InCuTe₂ (Pm, monoclinic) by HSE06+D3(BJ) -> computed lowest direct bandgap 0.882 eV; vs measured: InCuTe2 (I-42d): band gap 1.0 eV
Ca2IrInO6 (C2/m) by MACE-MPA-0 (machine-learned potential) -> average volume per atom 12.8 A^3/atom
TiVFeCo (F-43m), +1.6% biaxial strain in the (001) plane, other dimensions held by r2SCAN meta-GGA (remark: doubtful) -> near-Fermi-level density of states (DOS, window half-width ≈ 0.2 eV) 0.748 states/eV per atom, ⟨vF⟩ 2.777 10⁵ m/s, spin polarisation in the vicinity of the Fermi level 52.21 %, largest atomic spin magnetic moment 1.847 Bohr magnetons, energy relative to the unstrained structure 6.556 meV per atom, half-trace of the in-plane stress tensor (compression negative) 5.061 GPa
PdZrSb (Pnma, orthorhombic) by HSE06 hybrid DFT -> average volume per atom 19.5 A^3/atom; vs measured: volume 19.17 Å³/atom (diffraction)
Fe₆BN₂ (P3̄1m, trigonal), under 15 GPa by GGA-PBEsol -> cell parameter a 4.652 Å, cell length c 4.210 Å, calculated density 7.869 g/cc, mean nearest-neighbour (NN) spacing 1.862 Å, average distance from the B site to its 6 nearest neighbors 1.926 Å
CuTiSc (P4/nmm, tetragonal) by GGA-PBEsol -> near-Fermi-level density of states (DOS, window half-width ≈ 0.2 eV) 1.252 states/eV per atom
C14H8Se2 (P21/c), at 6 GPa by HSE06+D3 -> cell parameter along the b axis 5.652 Å, cell length c 7.204 Å, calculated density 2.514 g/cc, mean nearest-neighbour (NN) spacing 1.218 Å, shortest Se–neighbor distance in the first coordination shell 1.852 Å, distance from selenium to the furthest atom in its first coordination sphere 1.854 Å; vs measured: C14H8Se2 (P21/c): a = 12.037, b = 6.025, c = 8.42 Å (on the paper's own axes)
Al₃B₄P₅As₂ (Imm2, orthorhombic) by PET-OMAD-S (machine-learned potential) -> E_form -0.22 eV per atom